wurtzite aluminum arsenide, (11-20) slab, 16.2 Å thin film | GGA-PBE | ionisation energy: 5.31 eV; vs measured: AlAs (F-43m): ionisation energy = 6 eV
SnGeO4 (P-421m), (100) surface, 9.2 Å film | GGA-PBE | ionisation energy: 7.75 eV
chalcopyrite copper indium diselenide (I-42d, no. 122), (110) slab, 4.1 Å thin film | HSE | ionisation energy: 5.94 eV; vs measured: CuInSe2 (I-42d): ionisation energy = 5.65 eV (single crystal, (011) face, photoelectron spectroscopy)
ordered Ge0.75Si0.25 (P63mc, no. 186), (10-10) slab, film thickness: 10.4 Å, termination: H | r²SCAN+rVV10 | ionisation energy: 4.60 eV
ordered Sn0.5Si0.5O2 (C2221, no. 20), (110) slab, 15.3 Å thin film | PW91 | ionisation energy: 8.30 eV
β-magnesium chloride (P-3m1, no. 164), isolated sheet, 3L | r²SCAN+D3(BJ) | ionisation energy: 8.48 eV
MoSSe (P63mc, no. 186), isolated sheet, 3L | LDA (remark: doubtful) | ionisation energy: 3.84 eV
ZnO (P42/mnm), (100) surface, 8.3 Å film | GGA-PBEsol | ionisation energy: 5.66 eV; vs measured: ZnO (P63mc): ionisation energy = 7.82 eV (photothreshold)
boron phosphide (BP), isolated sheet | HSE06@PBE | ionisation energy: 5.34 eV
hafnium oxide (HfO2), film with its surfaces parallel to the (010) planes, approximately 8 Å thick, with Zr on the outermost Hf sites | GGA-PBE | ionisation energy: 3.52 eV
TiCrO4 (Pmn21, no. 31), (100) slab, 5.8 Å thin film | GGA-PBEsol | ionisation energy: 5.48 eV
ordered BiSbSe0.5Te2.5 (Pm, no. 6), isolated sheet, 2L | HSE06@PBE (remark: doubtful) | ionisation energy: 4.91 eV
potassium hexafluorotitanate (K2TiF6) (P-3m1, no. 164), (10-10) slab, 4.9 Å thin film | r²SCAN | ionisation energy: 7.64 eV
alpha-quartz germanium dioxide, (0001) slab, 5.7 Å thin film | HSE | ionisation energy: 9.31 eV
ordered PbS0.5Se0.5 (Pmn21, no. 31), (100) slab, 4.3 Å thin film | GGA-PBEsol | ionisation energy: 4.85 eV
low cristobalite (silica), (001) slab, 5.3 Å thin film | HSE06@PBE | ionisation energy: 8.97 eV; vs measured: SiO2 (amorphous): ionisation energy = 9.4 eV
CuTe2Br (P21/c, no. 14), (010) slab, 4.8 Å thin film | BLYP+D3(BJ) | ionisation energy: 5.17 eV
WSTe (R3m), sheet, 2 layers | PBE+D3(BJ) (remark: doubtful) | ionisation energy: 5.72 eV
CsGeBr2Cl (Cm, no. 8), (010) slab, 4.0 Å thin film | HSE06@PBE | ionisation energy: 6.41 eV
α-lithium aluminate, (11-20) slab, 8.4 Å thin film | rSCAN | ionisation energy: 6.18 eV
HfSnS4 (Imma, no. 74), (110) slab, 10.2 Å thin film | HSE06@PBE | ionisation energy: 6.83 eV
MgZn2O3 (P3m1, no. 156), (11-20) slab, 8.0 Å thin film | LDA | ionisation energy: 5.90 eV
Ga6SeS5 (Cm), sheet, 1 layer | PBE0@PBE (remark: doubtful) | ionisation energy: 7.09 eV
ordered HfSe1.5S1.5 (Pm, no. 6), isolated sheet, layer count 1 | r²SCAN+D3(BJ) (remark: doubtful) | ionisation energy: 5.92 eV